When hexagonal VPdS2 (P-6m2, hexagonal) is calculated with DFT-LDA, the calculated band gap is 0.00 eV.
We ran r²SCAN on 3R-AgAlO2 and found that its volume is 11.0 Å³/atom. In experiments on AgAlO2 (P63/mmc), the volume is 11.09 Å³/atom (diffraction).
We ran HSE on rhombohedral Cd4HgSe2Te3 (R3m, rhombohedral) (at 2 GPa) and found that its change in volume is -4.078 %.
We ran HSE06+D3 on triclinic CaBeP2Te3Se3 (P1, triclinic) and found that its volume is 29.1 Å³/atom.
When tetragonal Nb3Pt4 (I4/mmm, tetragonal) is calculated with PET-OMAD-S (machine-learned potential) (remark: without LO-TO splitting), the highest zone-center phonon is 228 cm-1.
We ran vdW-DF3-opt1 on tetragonal CBrN (P4/nmm, tetragonal) (at 0.5 GPa) (remark: without LO-TO splitting) and found that its highest zone-center phonon is 2205 cm-1. Experiment gives CBrN (Pmmn) at ambient pressure a highest zone-centre phonon of 2190 cm⁻¹ (polycrystal, 78 K, Raman).
When La3VSb5 (P63/mcm) is calculated with PBEsol+DMFT, the largest lasting moment of a d shell in the paramagnet is 1.900 μB, the largest instantaneous moment of a d shell is 2.544 μB and the mass enhancement of the quasiparticles is 2.900.
When rhombohedral Rb2KHg3Bi2 (R-3m, rhombohedral) is calculated with SOGGA, the density of states within about 0.2 eV of the Fermi level is 0.760 states/eV per atom.
When NiAgCuAl (Pmmm) (+3% biaxial strain in the (001) plane) is calculated with EAM (force field) (remark: doubtful: it relaxed to a cell whose proportions differ from the given one's by over 8%), the energy relative to the unstrained cell is 7.457 meV/atom and the mean in-plane stress, positive in tension is 2.507 GPa.
When WTa2S2Se4 (P3m1) is calculated with r²SCAN, the density of states within about 0.2 eV of the Fermi level is 0.516 states/eV per atom.
When LiHf2N3 (P-3m1) is calculated with GGA-PBEsol, the density is 9.845 g/cm³, the mean distance to the nearest neighbour is 2.177 Å, the lattice constant a is 3.207 Å, the lattice constant c is 7.686 Å and the mean distance from the Li site to its 6 nearest neighbours is 2.349 Å.
When Nb2Hf2S7Te (Pm) is calculated with r2SCAN+D3(BJ), the bulk modulus is 43 GPa.
When hexagonal TaW3Se8 (P-6m2, hexagonal) (-2% uniaxial strain along [11-20]) is calculated with rev-vdW-DF2, the density of states within about 0.4 eV of the Fermi level is 0.241 states/eV per atom, the energy relative to the unstrained cell is 4.718 meV/atom and the uniaxial stress, positive in tension is -3.604 GPa.
When monoclinic C4H6 (C2/m, monoclinic) is calculated with DFT-LDA, the volume is 7.6 Å³/atom.
When monoclinic MnAu6Ag2 (C2/m, monoclinic) (+2.4% biaxial strain in the (100) plane) is calculated with PET-OMat-S (machine-learned potential), the volume is 17.9 Å³/atom.
When CdHgZnTe3 (I4mm) (at 1 GPa) is calculated with BLYP, the density of states within about 0.2 eV of the Fermi level is 0.469 states/eV per atom.
When monoclinic Li2CuSbS4 (Pc, monoclinic) (-2% biaxial strain in the (001) plane) is calculated with CHGNet 0.3.0 (machine-learned potential), the energy relative to the unstrained cell is 1.625 meV/atom and the mean in-plane stress, positive in tension is -0.586 GPa.
When trigonal InBN2 (P3m1, trigonal) is calculated with DD-PBE0, the calculated smallest direct gap is 1.660 eV.
When tetragonal CdSe (P4_2/mnm, tetragonal) (+3% biaxial strain in the (100) plane) is calculated with r²SCAN, the volume is 30.2 Å³/atom. Experiment gives unstrained CdSe (P63mc) a volume of 28.05 Å³/atom (diffraction).
We ran HSE06+D3 on CTe2 (Pnma) and found that its calculated smallest direct gap is 1.839 eV.
We ran PET-OMat-S+D3(BJ) (machine-learned potential) on C6F6 (P21/c) and found that its volume is 13.1 Å³/atom. Experimentally, C6F6 (I41/a) has a volume of 12.62 Å³/atom (125 K, diffraction).
We ran HSE on monoclinic MgAl2Se2Te2 (C2, monoclinic) and found that its volume is 29.1 Å³/atom.
When orthorhombic CoAgCuAl (Pmmm, orthorhombic) is calculated with MACE-MPA-0 (machine-learned potential), the volume is 13.5 Å³/atom.
When tetragonal Rb2LaReN4 (I-4, tetragonal) is calculated with HSEsol, the calculated smallest direct gap is 2.794 eV.
We ran rSCAN on tetragonal Ca2Ag5Al2 (P4/mmm, tetragonal) (remark: doubtful) and found that its density of states within about 0.2 eV of the Fermi level is 0.457 states/eV per atom.
We ran r2SCAN+rVV10 on rhombohedral InBiSe2 (R3m, rhombohedral) and found that its hole mass (harmonic mean over directions) is 0.260 m_e.
We ran rev-vdW-DF2 on tetragonal TaRh2Al (P4/mmm, tetragonal) (-1% uniaxial strain along [110]) and found that its volume is 14.4 Å³/atom.
When fcc Ar (at 4 GPa) is calculated with HSE06+D3, the calculated band gap is 10.87 eV. Experimentally, Ar (Fm-3m) at ambient pressure has a band gap of 14.2 eV (exciton series limit in absorption and reflection).
When hexagonal HfN (P6_3/mmc, hexagonal) (-1.5% uniaxial strain along [0001]) is calculated with HSE (remark: doubtful), the mean Fermi velocity is 8.311 10⁵ m/s.
We ran BLYP on Fe5Si (P-62m) (+0.5% biaxial strain in the (0001) plane) (remark: doubtful) and found that its volume is 12.2 Å³/atom.
We ran GGA-PBEsol on orthorhombic Ag2MgGeS2Se2 (Fmm2, orthorhombic) and found that its bulk modulus is 59 GPa.
When cubic PdAgZnTl (F-43m, cubic) is calculated with HSE, the bulk modulus is 92 GPa.